Computed values

crystal, symmetry, case, observed, method, computed band gap [eV]
Sr-åkermanite (strontium magnesium disilicate), -, structure relaxed at the r²SCAN level, "optical gap 7.0 eV (roughly, between 10 K and room temperature, from the excitation spectra of Eu²⁺)", DD-r²SCANH with spin-orbit coupling, 8.44
LiCu3TiS4, P-43m, on the r2SCAN structure, "band gap 2.23 eV (powder, diffuse reflectance)", CAM-B3LYP, 5.36
V4O7, P-1, on the r2SCAN+U structure, band gap 0.15 eV, r²SCAN0, 2.79
monoclinic LaCsP4O12, No. 4, structure relaxed at the r²SCAN level, -, G₀W₀@PBE, 8.74